Simulation summary

CrCo2Zn (No. 225) | PBEsol | net magnetization: 0.52 Bohr magnetons per atom
BN (F-43m), +3.6% uniaxial strain along [111] | SCAN | calculated Eg^dir: 8.271 eV; vs experimental value: BN (hexagonal (h-BN), P63/mmc): smallest direct gap 6.4 eV (film, 300 K, photocurrent spectroscopy)
GaAl4N5 (No. 82) | PBEsol | formation enthalpy: -1.28 eV/atom
TaTi2N3 (No. 186), in the unit cell of TaW2N3 | SCAN | density of states within about 0.4 eV of the Fermi energy: 0.463 states/eV per atom | DOS spin polarization near EF: -6.89 % | maximum spin magnetic moment on a single atom: 0.457 Bohr magnetons